crystal; space group; case; theory; mean atomic volume [Å^3/atom]; observed
Sn3Co2Fe; Cmmm, No. 65; -; PET-OMat-S (machine-learned potential); 17.6; -
MgH2; Fm-3m, No. 225; -; PBEsol; 8.8; MgH2 (P42/mnm): volume = 10.27 Å³/atom (diffraction)
Sr2SbNbO6; P4/mmm, No. 123; -; PBE; 14.7; -
4H-SiC; -; -1.6% [0001] uniaxial strain; PET-OMat-S (machine-learned potential); 10.4; unstrained SiC (R3m): volume = 10.33 Å³/atom (diffraction)
RuTa; P4/mmm, No. 123; +1% biaxial strain parallel to (001); PBE; 16.1; unstrained RuTa (P4/mmm): volume = 15.96 Å³/atom (diffraction)
CrLi3Rb2O4; Ibam, No. 72; -; PBE+U; 14.5; -
CdY2Se4; P-6m2, No. 187; -; PBEsol; 32.0; -
AlIn2YO6; R3, No. 146; -; PBE; 12.5; -